- cadmium mercury sulfide CdHg3S4 (space group P-43m, #215): MACE-MPA-0 (machine-learned potential) V/N 26.9 Å³/atom
- tungsten platinum nickel silicide WPtNi4Si6 (space group P4mm, #99): SevenNet-l3i5 (machine-learned potential) V/N 12.8 Å³/atom
- Ru2CoPt4Al intermetallic (space group P4/mmm, #123): r2SCAN (remark: not the ground state) V/N 14.2 Å³/atom
- calcium palladium phosphide CaPdP (space group P63/mmc, #194), (10-10)-plane biaxial strain: +2%: r2SCAN V/N 20.5 Å³/atom
- magnesium lanthanum tantalum oxide MgLa2TaO6 (space group R-3, #148), (11-20)-plane biaxial strain: -2%: PET-MAD-S 1.6 (machine-learned potential) V/N 12.3 Å³/atom
- NbW4Mo5 (space group P4/mmm), -1% uniaxial strain along [001]: r2SCAN V/N 15.9 Å³/atom
- C17H10N5O8Se4 (space group P-1): HSE06+D3(BJ) (remark: doubtful: the cell isn't fully relaxed) V/N 12.1 Å³/atom
- vanadium boride VB2 (space group R-3m, #166): PET-OMat-S (machine-learned potential) V/N 8.4 Å³/atom [measured: VB2 (P6/mmm): volume = 7.82 Å³/atom (diffraction)]